Simulation summary

AlMn2O6 [P-31m, no. 162]
functional: DFT-PBEsol
elastic constant C13: 142.8 GPa
elastic constant C33: 315.6 GPa
elastic constant C44: 129.6 GPa
largest spin moment on one atom: 2.174 μB
Poisson's ratio (Hill average): 0.267
longitudinal speed of sound in a polycrystal: 8.909 km/s

orthorhombic Pt3Si(001) slab, 11.0 Å thick film
functional: DFT-r2SCAN
work function: 5.10 eV

CsH2N [P21/m], (010) surface, 10.4 Å film
functional: DFT-HSE06
theoretical smallest direct gap: 2.780 eV

PdPtSn4 [P4/mmm, no. 123], silver atom occupying a platinum lattice site, 1 in every 4 substituted
functional: DFT-PBEsol
density of states within about 0.4 eV of the Fermi level: 0.395 states/eV per atom

Pb5S5SeSn [Pm, no. 6]
functional: DFT-HSE06
mean distance from S to its 6 nearest neighbours: 2.988 Å
mean distance from Se to its 6 nearest neighbours: 3.038 Å

ordered InGa0.5Al0.5Se3(001) slab [C2/c, no. 15], 10.5 Å thick film
functional: DFT-PBEsol
ionization energy: 5.91 eV

As2In2ORb2(010) slab [C2/m, no. 12], 4.3 Å thick film
functional: DFT-r2SCAN
electron affinity: 1.72 eV

Nb4Ta3 [I4/mmm, no. 139], zirconium atom occupying a tantalum lattice site (site 1 of 2), 1 in every 15 substituted
functional: r2SCAN+SOC
density of states within about 0.4 eV of the Fermi level: 1.362 states/eV per atom

AuGa3Rh(110) slab [C2/m, no. 12], 4.4 Å thick film
functional: DFT-PBEsol
work function: 4.63 eV

CdZn5SSe5 [Cm], neutral Zn vacancy (site 4 of 5), 36-atom cell, from the pure elements
functional: DFT (LDA)
remark: doubtful: it includes the strain energy of another functional's geometry
formation energy: 3.45 eV

CoI3 [C2/m, no. 12], sheet, 3-layer
functional: rVV10
ionization energy: 5.52 eV

Co2Cu5 [C2/m, no. 12]
functional: vdW-DF-cx
density of states within about 0.2 eV of the Fermi level: 0.676 states/eV per atom
spin polarisation near the Fermi level: -50.14 %
largest spin moment on one atom: 1.484 μB

CFLaN2 [P21/m, no. 11]
functional: PET-MAD-S 1.6 (machine-learned potential)
bulk modulus: 82 GPa

calcium zirconate [Cmcm, no. 63]
functional: rigid-ion Morse (force field)
volume: 12.7 Å³/atom
measured: CaZrO3 (Pm-3m): volume 12.99 Å³/atom (diffraction)

GaNi3Te2 [P63/mmc, no. 194], sheet, 4-layer
functional: rVV10
cleavage energy: 0.57 J/m2

TiWP2 [P-3m1], neutral Ti-on-W antisite, 36-atom cell
functional: DFT-r2SCAN
mean outward shift of the defect site's first shell of neighbours: -0.005 Å
largest shift of a host atom: 0.061 Å

AgHfZn [P4/nmm, no. 129]
functional: DFT-r2SCAN
formation energy: -0.10 eV/atom

Ag2W3 [C2/m, no. 12]
functional: rMS-RPBEl
density of states within about 0.2 eV of the Fermi level: 0.620 states/eV per atom

BaGa2Pd5(100) slab [Immm, no. 71], 9.9 Å thick film
functional: SOGGA
work function: 3.56 eV

Cd2SnSe4 [I-42m], Sb substituting for Se, 1 in 20
functional: r2SCAN+rVV10
theoretical widest gap near the Fermi level: 0.750 eV
theoretical gap between filled and empty levels: 0.750 eV

Fe5Ga(100) slab [Cmmm, no. 65], 5.9 Å thick film
functional: DFT-r2SCAN
surface energy: 2.25 J/m2

P2ScTi2Zr(100) slab [I4mm, no. 107], 7.3 Å thick film
functional: DFT-r2SCAN
surface energy: 1.99 J/m2

Al3La2MgPt2(010) slab [Cm, no. 8], 6.5 Å thick film
functional: DFT-HSE06
theoretical band gap: 0.00 eV

A15 AuTa3, zinc atom occupying a gold lattice site, 1 in every 8 substituted
functional: DFT-r2SCAN
density of states within about 0.4 eV of the Fermi level: 0.988 states/eV per atom

LiNbO3-type lithium tantalate, tellurium atom occupying a tantalum lattice site, doped with 12.5% tellurium
functional: DFT-HSE06
remark: doubtful: the run may have ended in a false, metastable or unconverged electronic or spin state
theoretical widest gap near the Fermi level: 2.848 eV
theoretical gap between filled and empty levels: 0.000 eV
net spin moment of the cell: 0.000 μB
largest spin moment on one atom: 0.000 μB
measured: undoped LiTaO3 (R3c): band gap 4.7 eV

HfMoSi4 [P4/mmm, no. 123], neutral silicon monovacancy (14-fold site), 24-atom simulation cell
functional: DFT-HSE06
density of states within about 0.4 eV of the Fermi level: 0.296 states/eV per atom

As2CaGa2 [P63/mmc, no. 194]
functional: evGW0@r2SCAN
theoretical widest gap near the Fermi level: 0.600 eV
theoretical gap between filled and empty levels: 0.600 eV

lithium orthotantalate [P2/c, no. 13], platinum atom occupying a lithium lattice site (site 3 of 3), 1 in every 12 substituted
functional: DFT-HSE06
remark: doubtful: it includes the strain energy of another functional's geometry
substitution energy: 6.36 eV

In4PdY5(101) slab [P4/mmm, no. 123], 13.8 Å thick film
functional: DFT-HSE06
density of states within about 0.2 eV of the Fermi level: 0.581 states/eV per atom

SrAuAg [Pnma], La substituting for Sr, 1 in 8
functional: AM05
density of states within about 0.4 eV of the Fermi level: 0.416 states/eV per atom

Hf2S10Sn2Zr [Cm, no. 8], sheet, layer count 1
functional: SevenNet-0+D3(BJ) (machine-learned potential)
formation energy: -1.13 eV/atom

Cr3Si-type triniobium aluminide, silver atom occupying an aluminum lattice site, 1 in every 8 substituted
functional: DFT-r2SCAN
substitution energy: 1.48 eV